Calculated properties

At the r2SCAN (on a learned potential's structures, which DFT didn't relax again where its forces were small, with any size correction from that potential's own relaxations) level, Sr3MgIrO6 [R-3c] shows a migration barrier Em for 3D O diffusion by the vacancy mechanism of 1.79 eV.
At the r2SCAN level, the (310) surface of Th5Co2 [C2/c] (no spin) shows a surface energy σ of 1.26 J m-2.
According to r2SCAN, the (001) surface of Ba2Si [Pnma] has a surface energy σ of 0.45 J m-2.
According to the study of a defect in HSE06 (with r2SCAN+rVV10's lattice and size correction), interstitial H in Ag2HfTe3 [C2/m] has an EC − ED (HSE06) of 0.63 eV, a HSE06 defect acceptor level above the VBM of 0.45 eV and a distance of the deepest charge transition level from the closer band edge, calculated with HSE06 of 0.45 eV.
According to r2SCAN, HfCuSi [I4/mmm] has an average formation energy E_f for a vacancy set of 2.47 eV.
According to HSE06+D3, CuAuInAlTe4 [I-4] has a magnetic moment per atom of 0.00 μB/atom.
At the r2SCAN level, the (0 1 -2) face of Tc3Fe9Co [P1] shows a surface energy σ of 2.73 J m-2.
According to a hydrogen-like model (on r2SCAN's band mass), a Hg substitutional on Ga in ordered Ga0.5Al0.5Sb [R3m] (remark: a hydrogen-like estimate) has an acceptor ionization energy ΔEA from the valence band edge of 0.03 eV and a distance of the deepest charge transition level from the closer band edge of 0.03 eV.
According to r2SCAN, SrAl2S4 [Fddd] has a clamped-ion permittivity ε∞ computed with the r2SCAN functional of 4.25.
At the r2SCAN+rVV10 level, a neutral Zn-site vacancy in chalcopyrite ZnSiAs2 (zinc chemical potential at its upper limit) shows a defect formation energy of 2.47 eV.
At the r2SCAN level, interstitial N in Ti2SiC MAX phase shows a partial atomic volume of a single added N atom of 5.7 Å^3 and a change in total magnetization of the cell upon insertion of one N atom of 0.00 μ_B.
At the r2SCAN level, a neutral Ag-site vacancy in Na2AgP [P63/mmc] shows a net magnetic moment of the vacancy supercell relative to the pristine supercell of 0.00 μ_B.
At the HSE06, as a correction to r2SCAN+rVV10 level, the (1 0 0) face of Cu2CdSnSe2S2 [C2] shows an ionisation potential at the HSE06 level of 5.41 eV and an electron affinity χ of the lowest-energy surface calculated with HSE06 of 4.53 eV.
At the PBEsol level, Zr4N [Cmce] shows a magnetic moment per atom of 0.00 μB/atom.
At the the study of adsorption in HSE06 (starting from r2SCAN's structures) level, the (2 0 1) face of W3Al2GeSi3 [C2] shows a ΔE_O* (HSE06) of -1.164 eV.
At the r2SCAN level, α-SrCN2 [Pnma] shows a formation energy of -0.98 eV atom⁻¹. In experiments on SrCN2 (phase not stated), the formation enthalpy is -72.5 kcal/mol (298 K).
According to r2SCAN, NiIr8 [I4/mmm] has a theoretical density of 21.23 g/cc, a ΔE vs. competing phases of 33 meV/atom, a crystal binding energy relative to isolated atoms of 6.82 eV atom⁻¹ and a DOS(EF) of 1.06 per eV per atom.
At the the study of adsorption in HSE06+D4 (starting from r2SCAN+rVV10's structures) level, the (1 1 0) face of ordered Mg0.125Cd0.875Te [F-43m] shows a CO adsorption energy (HSE06+D4) of -0.52 eV.
At the r2SCAN level, the (0 0 1) face of U2CoGe2 [C2/m] shows an E_vac − EF of 3.86 eV.
At the RPBE level, the (1 0 0) face of BaMg4Pd2 [P42/mnm] shows an adsorption energy of atomic hydrogen at the GGA-RPBE level of -0.14 eV, a RPBE adsorption energy of CO of -0.659 eV and a RPBE adsorption energy of H relative to that of CO of 0.52 eV.
At the OFR2 level, Ta2N3 [P21/m] shows a formation energy of -1.23 eV atom⁻¹.
According to r2SCAN+U, ZnCoFe4O8 [R3m] (element: Li) has an average binding energy Eb of Li inserted into the lattice voids of 1.83 eV, a mean lithium intercalation potential of 1.83 V, a volume increase of the Li-filled structure relative to the unfilled host of 3.0 % and a ΔE vs. competing phases (Li-filled host) of 62 meV/atom.
According to r2SCAN+rVV10, SrSn2As2 [R-3m] has a cell volume per atom of 27.5 Å^3/atom. Experimentally, it has a volume of 27.27 Å³/atom (diffraction).
According to HSE06, LiMnI3 [C2/m] has a theoretical Eg^dir of 4.22 eV.
According to r2SCAN, In2Se2S [I41md] has a cell volume per atom of 34.0 Å^3/atom.
According to r2SCAN, La2Pd6As [Fm-3m] has a theoretical density of 9.44 g/cc, a ΔE vs. competing phases of 64 meV/atom, a crystal binding energy relative to isolated atoms of 4.74 eV atom⁻¹ and a DOS(EF) of 0.58 per eV per atom.
At the r2SCAN+rVV10 level, SrSn3Se4 [R-3m] shows a compression modulus of 53 GPa.
According to r2SCAN, the (010) surface of CdNb2O6 [Pbcn] has a surface energy σ of 0.90 J m-2.
According to band alignment in G0W0 (on r2SCAN's bands), the (2 1 1) face of pyrochlore Pr2Sn2O7 (remark: a learned potential puts a cut that couldn't be used 0.40 J/m² lower; 4f levels left out) has a G0W0 ionization potential of the most stable surface of 7.53 eV and a G0W0 electron affinity of 2.55 eV.
According to r2SCAN, the (21-31) face of Sc3Au2Hg3 [P-62m] has a surface energy σ of 1.15 J m-2.
At the HSE06 level, InP3O9 [Cc] shows a theoretical Eg^dir of 6.64 eV, a theoretical density of 3.30 g/cc and a ΔE vs. competing phases of -77 meV/atom. Experiment gives it a density of 3.44 g/cm³ (monoclinic, calculated from lattice parameters).
At the r2SCAN level, CaAgSb [Pnma] shows a theoretical Eg^dir of 0.58 eV.